KLuYSbO6 (C2) by r²SCAN => density ρ 5.43 g/cm³, energy above the convex hull of competing phases 72 meV per atom, energy of cohesion 5.66 eV/atom
Sb2As2Te5S (R3m) by HSE06 => calculated smallest valence-to-conduction band separation at the same k-point 0.50 eV
skippenite (Bi2TeSe2) (R-3m) by HSE06 => calculated smallest valence-to-conduction band separation at the same k-point 1.19 eV; vs measured: Bi2TeSe2 (alloy, R-3m): band gap = 0.25 eV (ARPES at 10-80 K)
CuPtO2 (Pmna) by r2SCAN+rVV10 => density ρ 10.35 g/cm³, energy above the convex hull of competing phases -31 meV per atom, energy of cohesion 4.65 eV/atom
Cu2InAlSeS3 (P1) by r2SCAN+rVV10 => magnetization M 0.00 μB/atom
Hf4C3S (P6_3/mmc) by r²SCAN => compression modulus 207 GPa
bismuth indate (Pnma) by HSEsol => calculated smallest valence-to-conduction band separation at the same k-point 3.82 eV, calculated E_g^SOC 3.39 eV, density ρ 9.28 g/cm³, energy above the convex hull of competing phases 44 meV per atom
RaPbF6(311) slab (Cmme) by r²SCAN => E_surf 0.42 J m-2
molybdenum monoboride (Pnma) by r²SCAN => volume 10.3 Å^3/atom; vs measured: MoB (I41/amd): volume = 10.23 Å³/atom (diffraction)
Zr3O2 (R-3c) by r²SCAN => rigidity modulus 109 GPa, Young's modulus (Y) 274 GPa
Sr4HfO6 (R-3c) by an optimally tuned hybrid (PBE-based) => tuned short-range exact-exchange admixture 26.5 %, spread of the WF selected for tuning 1.33 Å²
Rb2ZnBr4 (Pnma) by HSE06 => calculated smallest valence-to-conduction band separation at the same k-point 4.95 eV, calculated E_g^SOC 4.86 eV
spinel tritin tetranitride by r²SCAN => formation energy from the elements 0.08 eV/atom
BaSnSb2 (I-42d), temperature: 300, bands: hse06, doping: 20 by Boltzmann transport at a constant relaxation time (r2SCAN's bands fitted to HSE06's, with spin-orbit coupling) => CRTA Seebeck coefficient α at an n-type carrier density of 10²⁰ cm⁻³ and 300 K -83 μV/K, electron conductivity effective mass m*_c (n = 10²⁰ cm⁻³, T = 300 K) 0.41 m_e, n-type Fermi surface complexity factor N_v*K* at 10²⁰ cm⁻³ and 300 K 2.9, S (p-type, 10²⁰ cm⁻³, 300 K, constant τ) 35 μV/K, hole m*_cond at p = 10²⁰ cm⁻³ and 300 K 0.29 m_e, complexity factor (p-type, 10²⁰ carriers/cm³, 300 K) 0.8
Fe2Co (P-3m1), start: PBEsol by G0W0 from PBEsol => G0W0/PBEsol hot-electron lifetime at 2 eV 3.6 fs, PBEsol+G₀W₀ inelastic mean free path (IMFP) of 2 eV electrons 1.2 nm, τ_h at 2 eV (G₀W₀, PBEsol starting point) 5.5 fs, hot-hole inelastic scattering length at 2 eV by G0W0 starting from PBEsol 0.8 nm, PBEsol+G₀W₀ inelastic mean free path (IMFP) of 5 eV electrons 1.1 nm, λ_maj/λ_min for 2 eV electrons (G0W0/PBEsol) 27.0
Cs3K2BaNi6O12 (P-1) by r2SCAN+U => volume 17.0 Å^3/atom
AcRhC2 (P4_1) by r²SCAN => volume 16.2 Å^3/atom
Sr2AlWO6 (Fm-3m) by r2SCAN+rVV10, from the Fermi surface => mean plasma frequency 2.19 eV
BiZnO3 (R3) by HSE06 => calculated smallest valence-to-conduction band separation at the same k-point 2.25 eV
Be2B3N7 (P-62m) by r2SCAN+rVV10 => volume 8.9 Å^3/atom
Cu3Hg2Ga3Si4Te16 (P-4), temperature: 600, bands: hse06, carriers: electrons, doping: 19 by phonons at Γ and the response to a field (r2SCAN) => total (electronic + ionic) dielectric constant passed to AMSET 13.2, effective polar optical phonon energy ħω_po 15 meV
TaNb2Sn (P-4m2) by r²SCAN => magnetization M 0.00 μB/atom
magnesium molybdate (Pna2_1) by r2SCAN+U => density ρ 3.16 g/cm³, energy above the convex hull of competing phases 61 meV per atom
KNiF5 (P2_12_12_1) by r2SCAN, harmonic => r2SCAN wavenumber of the lowest Γ-point optical phonon (negative when imaginary) 38 cm^-1, ω_max(Γ) (r2SCAN, no LO-TO splitting) 703 cm^-1, DFT (r2SCAN) frequency of the lowest-lying period-doubling lattice mode (imaginary taken as negative) 26 cm^-1, largest imaginary phonon frequency (r2SCAN, given as negative, 0 if none) 0 cm^-1, highest frequency in the r²SCAN phonon dispersion 714 cm^-1, average phonon frequency ⟨ω⟩ calculated with r2SCAN 308 cm^-1